Computed values

[PBEsol] CCr3P [Cmcm]: lattice constant a = 2.867 Å, lattice constant b = 9.830 Å, lattice constant c = 7.254 Å, density = 6.465 g/cm³, mean distance to the nearest neighbour = 2.002 Å [expt.: a = 3.051, b = 9.702, c = 7.295 Å (on the paper's own axes)]
[r2SCAN] AuPd3Ta4 [Pm]: lattice constant a = 5.339 Å, lattice constant b = 4.600 Å, lattice constant c = 5.470 Å, density = 15.34 g/cm³, mean distance to the nearest neighbour = 2.671 Å, β of the conventional cell = 92.21 °
[PBEsol] CoRuSi [P4/nmm], (001) biaxial strain, ε = +3%: lattice constant a = 3.614 Å, lattice constant c = 5.670 Å, density = 8.435 g/cm³, mean distance to the nearest neighbour = 2.310 Å, shortest distance from Co to its first shell of neighbours = 2.307 Å, longest distance from Co to its first shell of neighbours = 2.636 Å
[r2SCAN] S3Sc2Se3Zr2 [Pm]: lattice constant a = 6.442 Å, lattice constant b = 6.351 Å, lattice constant c = 6.494 Å, density = 4.340 g/cm³, mean distance to the nearest neighbour = 2.628 Å, β of the conventional cell = 119.3 °
[rev-vdW-DF2] GeMg3O8Sn4 [Pm], at 3 gigapascals: lattice constant a = 6.146 Å, lattice constant b = 3.364 Å, lattice constant c = 11.80 Å, density = 5.100 g/cm³, mean distance to the nearest neighbour = 2.028 Å
[r2SCAN] Ge2Si3Ti5 [P2/m], at 1.5 gigapascals: lattice constant a = 6.733 Å, lattice constant b = 2.772 Å, lattice constant c = 8.138 Å, density = 5.291 g/cm³, mean distance to the nearest neighbour = 2.700 Å, shortest distance from Ge to its first shell of neighbours = 2.724 Å
[r2SCAN+rVV10] Bi3SbS3Te3 [Pm]: lattice constant a = 7.215 Å, lattice constant b = 4.163 Å, lattice constant c = 10.33 Å, density = 6.762 g/cm³, mean distance to the nearest neighbour = 2.901 Å, β of the conventional cell = 103.6 °
[r2SCAN] Ti2W7 [P-3m1], +1.2% uniaxial strain along [1-100]: lattice constant a = 4.520 Å, lattice constant c = 8.174 Å, density = 16.02 g/cm³, mean distance to the nearest neighbour = 2.691 Å, shortest distance from Ti to its first shell of neighbours = 2.724 Å, longest distance from Ti to its first shell of neighbours = 3.177 Å
[r2SCAN+rVV10] F2MnS6 [C2/m], (010) biaxial strain, ε = -3.6%: lattice constant a = 8.615 Å, lattice constant b = 10.83 Å, lattice constant c = 3.417 Å, density = 2.971 g/cm³, mean distance to the nearest neighbour = 2.077 Å, shortest distance from Mn to its first shell of neighbours = 2.129 Å
[r2SCAN] CoNi2RuSi8 [R-3m], at 9 gigapascals: lattice constant a = 3.749 Å, lattice constant c = 37.51 Å, density = 5.478 g/cm³, mean distance to the nearest neighbour = 2.285 Å, shortest distance from Si to its first shell of neighbours = 2.242 Å, longest distance from Si to its first shell of neighbours = 2.887 Å
[r2SCAN+D3(BJ)] WMoAs2Br2 [P3m1], -2% biaxial strain in the (0001) plane: lattice constant a = 3.214 Å, lattice constant c = 13.31 Å, density = 8.218 g/cm³, mean distance to the nearest neighbour = 2.556 Å, shortest distance from Mo to its first shell of neighbours = 2.543 Å, longest distance from Mo to its first shell of neighbours = 2.579 Å
[r2SCAN] In3S [Imm2] (remark: doubtful): lattice constant a = 4.039 Å, lattice constant c = 4.896 Å
[r2SCAN] Mn6IrCo [P4/mmm]: lattice constant a = 4.994 Å, lattice constant c = 3.502 Å, density = 11.04 g/cm³, mean distance to the nearest neighbour = 2.413 Å
[PBEsol] BaO4Sr [C2/m]: lattice constant a = 6.542 Å, lattice constant b = 5.133 Å, density = 5.183 g/cm³, mean distance to the nearest neighbour = 1.840 Å, β of the conventional cell = 91.78 °
[PBEsol] Ag2Co3Cu2 [Cm], at 10 gigapascals: lattice constant a = 11.00 Å, lattice constant b = 2.573 Å, lattice constant c = 6.247 Å, density = 10.37 g/cm³, mean distance to the nearest neighbour = 2.454 Å, shortest distance from Cu to its first shell of neighbours = 2.405 Å
[PBEsol] Co2Mn3Ni7 [Pmmm], ε_[100] = -0.75%, uniaxial: lattice constant a = 3.440 Å, lattice constant b = 3.514 Å, lattice constant c = 10.54 Å, density = 9.037 g/cm³, mean distance to the nearest neighbour = 2.453 Å, shortest distance from Co to its first shell of neighbours = 2.444 Å
[r2SCAN] AuRh8 [I4/mmm], (001) biaxial strain, ε = -1%: lattice constant a = 8.078 Å, lattice constant c = 3.872 Å, density = 13.41 g/cm³, mean distance to the nearest neighbour = 2.637 Å, shortest distance from Au to its first shell of neighbours = 2.730 Å, longest distance from Au to its first shell of neighbours = 2.758 Å
[r2SCAN] Br4ITl5 [C2/m]: lattice constant a = 15.80 Å, lattice constant b = 4.783 Å, lattice constant c = 11.68 Å, density = 6.343 g/cm³, mean distance to the nearest neighbour = 3.341 Å, β of the conventional cell = 119.4 °
[HSE06] AsAuO6Sr2 [C2/m], (010) biaxial strain, ε = -1.5%: lattice constant a = 10.49 Å, lattice constant b = 5.336 Å, lattice constant c = 4.977 Å, density = 6.976 g/cm³, mean distance to the nearest neighbour = 1.971 Å, shortest distance from As to its first shell of neighbours = 1.764 Å
[r2SCAN+D3(BJ)] HfSnS3Se [Cm], -2.4% uniaxial strain along [010]: lattice constant a = 13.73 Å, lattice constant b = 3.579 Å, lattice constant c = 6.453 Å, density = 5.591 g/cm³, mean distance to the nearest neighbour = 2.545 Å, shortest distance from Se to its first shell of neighbours = 2.673 Å
[HSE06] Mg2O3Te2Zn3 [P1]: lattice constant a = 5.293 Å, lattice constant b = 6.252 Å, lattice constant c = 6.328 Å, density = 5.217 g/cm³, mean distance to the nearest neighbour = 2.124 Å
[r2SCAN] Cs2UO2Cl4 [C2/m], +2.25% biaxial strain in the (001) plane: lattice constant a = 12.28 Å, lattice constant b = 7.887 Å, lattice constant c = 5.761 Å, density = 4.107 g/cm³, mean distance to the nearest neighbour = 2.523 Å [expt.: Cs2UO2Cl4 (C2/m): a = 11.829, b = 7.648, c = 5.781 Å (single crystal, 100 K, single-crystal X-ray diffraction, on the paper's own axes)]
[PBEsol] CoInPt6 [P4/mmm] (remark: not the ground state): lattice constant a = 3.908 Å, lattice constant c = 7.869 Å, density = 18.58 g/cm³, mean distance to the nearest neighbour = 2.715 Å
[r2SCAN+rVV10] BrCl2IMn2 [R3m], ε_[0001] = +1%, uniaxial: lattice constant a = 3.845 Å, lattice constant c = 37.18 Å, density = 4.057 g/cm³, mean distance to the nearest neighbour = 2.639 Å, shortest distance from I to its first shell of neighbours = 2.852 Å, longest distance from I to its first shell of neighbours = 2.852 Å
[r2SCAN] Ag2Al [Cmcm]: lattice constant a = 8.834 Å, lattice constant b = 4.865 Å, lattice constant c = 4.586 Å, density = 8.180 g/cm³, mean distance to the nearest neighbour = 2.769 Å [expt.: Ag2Al (Mg type (hP2), P63/mmc): density = 8.12 g/cm³]
[r2SCAN] tetragonal C2Y [I4/mmm]: lattice constant a = 3.676 Å, lattice constant c = 6.185 Å, density = 4.488 g/cm³, mean distance to the nearest neighbour = 1.677 Å, shortest distance from Y to its first shell of neighbours = 2.446 Å, longest distance from Y to its first shell of neighbours = 2.678 Å [expt.: a = 3.664, c = 6.169 Å (CaC2 type, 297 K, neutron diffraction), density = 4.58 g/cm³ (X-ray density)]
[r2SCAN] YPd2Zn [Pmma]: lattice constant a = 5.449 Å, lattice constant b = 4.347 Å, lattice constant c = 6.357 Å, density = 8.097 g/cm³, mean distance to the nearest neighbour = 2.616 Å, shortest distance from Pd to another atom = 2.479 Å
[r2SCAN] BeSiSb2 [Amm2]: lattice constant a = 8.271 Å, lattice constant b = 8.229 Å, lattice constant c = 11.63 Å, density = 4.711 g/cm³, mean distance to the nearest neighbour = 2.488 Å
[HSE06] Ag2HfS2Se [C2/m], ε_[010] = -2%, uniaxial: lattice constant a = 19.72 Å, lattice constant b = 3.771 Å, lattice constant c = 7.431 Å, density = 6.458 g/cm³, mean distance to the nearest neighbour = 2.470 Å, shortest distance from Se to its first shell of neighbours = 2.565 Å
[r2SCAN+D3(BJ)] Hf2Pt2S3Se5 [P3m1], at 2 GPa: lattice constant a = 3.648 Å, lattice constant c = 22.14 Å, density = 8.058 g/cm³, mean distance to the nearest neighbour = 2.514 Å, shortest distance from Pt to its first shell of neighbours = 2.417 Å, longest distance from Pt to its first shell of neighbours = 2.492 Å
[PBEsol] hexagonal La2O3 [P-3m1], -2% uniaxial strain along [11-20]: lattice constant a = 3.923 Å, lattice constant c = 6.071 Å, density = 6.801 g/cm³, mean distance to the nearest neighbour = 2.405 Å, shortest distance from La to its first shell of neighbours = 2.342 Å, longest distance from La to its first shell of neighbours = 2.776 Å [expt.: unstrained La2O3 (D5_2 type, P-3m1): a = 3.94, c = 6.14 Å; unstrained La2O3 (P-3m1): density = 6.51 g/cm³ (theoretical full density)]
[HSE06] BiGaPt2Zr2 [I-42d], (110) biaxial strain, ε = +1%: lattice constant a = 6.344 Å, lattice constant c = 12.76 Å, density = 11.01 g/cm³, mean distance to the nearest neighbour = 2.683 Å, shortest distance from Zr to its first shell of neighbours = 2.649 Å, longest distance from Zr to its first shell of neighbours = 3.296 Å